Crystal  Space group  Case  Theory  Result  experiment
GeSi5N8  Pm, No. 6  (001) biaxial strain, ε = -1.5%  PBE+D3(BJ)  electron effective mass 0.74 m₀  -
molybdenum(IV) oxide  P42/mnm, No. 136  in the unit cell of PbO2  LAK  magnetic moment 0.67 Bohr magnetons per atom  -
CuNiRu  Fmm2, No. 42  at 5 gigapascals  LDA  computed band gap 0.00 eV  -
CsCl-type CdAg  -  -  PBE+D3(BJ)  density of electronic states g(E) within roughly 0.2 eV on either side of the Fermi level 0.251 states/eV per atom; ⟨v_F⟩ 14.57 10⁵ m/s  -
PdSrO2  P4/mmm, No. 123  (100) biaxial strain, ε = +2%  GGA-PBEsol  V/N 14.2 Å3/atom  -
CuAu-ordered Ga2PAs  -  (001) biaxial strain, ε = -3%  GGA-PBEsol  total energy per atom referenced to zero strain 16.79 meV/atom; avg. in-plane stress (+ = tension) -4.261 GPa  -
ZrO2  Pca21  -  rigid-ion Morse (force field)  V/N 11.4 Å3/atom  volume 11.28 Å³/atom (diffraction)
NiPtZr2Si4  Pm, No. 6  (001) biaxial strain, ε = -1%  GGA-PBE  V/N 15.1 Å3/atom  -
Al5InN6  Cm, No. 8  -  GGA-PBE  computed smallest direct gap 2.549 eV  -
WNbTaC3  P-62m, No. 189  -  GGA-PBE  E_f -0.06 eV atom⁻¹  -
NbMo3N4  C2/m  -0.5% biaxial strain in the (010) plane  r²SCAN  density of electronic states g(E) within roughly 0.4 eV on either side of the Fermi level 0.430 states/eV per atom  -
3R-MoS2  R3m  -  LDA  V/N 16.8 Å3/atom  volume 17.73 Å³/atom (diffraction)